1. Zr2La2O7 (Fd-3m): r²SCANh theoretical band gap 5.45 eV
2. SrHI3O9 (P21/c): HSEsol theoretical band gap 4.57 eV
3. rock-salt SrTe (Fm-3m), on the r2SCAN+rVV10 structure: LC-ωPBE theoretical band gap 6.78 eV; vs measured: smallest direct gap 3.6 eV (optical spectroscopy)
4. scheelite-type WBaO4 (I41/a): DFT-r2SCAN theoretical band gap 5.25 eV
5. Mn2O3 (Pbca): revPBE theoretical band gap 0.17 eV; vs measured: Mn2O3 (ζ, perovskite, P-1): band gap 0.45 eV (direct)
6. columbite-type Nb2NiO6: DFT (LDA) theoretical band gap 0.84 eV; vs measured: band gap 2.2 eV (columbite-type orthorhombic)
7. SnSr2S3F2 (Pnma), on the r2SCAN structure: DFT-HSE06 theoretical band gap 3.22 eV; vs measured: SnSr2S3F2 (orthorhombic): band gap 3.06 eV
8. ordered Ba0.5Sr0.5TiO3 (Fm-3m): r²SCAN0 theoretical band gap 4.38 eV; vs measured: Ba0.5Sr0.5TiO3 (alloy, Pm-3m): optical gap 3.96 eV (film)
9. BiTlTe2 (R-3m), on the r2SCAN+rVV10 structure: G0W0@r²SCAN theoretical band gap 0.78 eV
10. cubic Sb2O3: r²SCANh theoretical band gap 4.35 eV; vs measured: band gap 4.2 eV (senarmontite)
11. orthorhombic FeTe2: PBE+D3 theoretical band gap 0.06 eV; vs measured: band gap 0.92 eV (thermal gap)
12. Ga3SmK3B12S12I (P6322), on the r2SCAN structure: PBEsol-1/2 (remark: 4f levels left out) theoretical band gap 3.03 eV; vs measured: optical gap 2.35 eV (diffuse reflectance)